Calculated properties

| crystal | symmetry | method | cell volume per atom [A^3/atom] | lab value |
|---|---|---|---|---|
| Sr3ReH7 | P6_3/mmc, no. 194 | r²SCAN | 15.4 | - |
| Ca2Zn5Ge3 | P-4m2, no. 115 | r²SCAN | 19.3 | - |
| C4H2N5O6Rb | Pc, no. 7 | r²SCAN+rVV10 | 11.7 | volume = 12.11 Å³/atom (170 K, diffraction) |
| Ta3Zn | P4/mmm | r²SCAN | 17.0 | - |
| K4La3BiO8 | R-3m | r²SCAN | 18.3 | - |
| CsInBrCl | R3m, no. 160 | r²SCAN+rVV10 | 38.2 | - |
| MgZn2-type ErTc2 | - | r²SCAN | 17.9 | - |
| BiIn2Te3 | Immm, no. 71 | r²SCAN+rVV10 | 31.4 | - |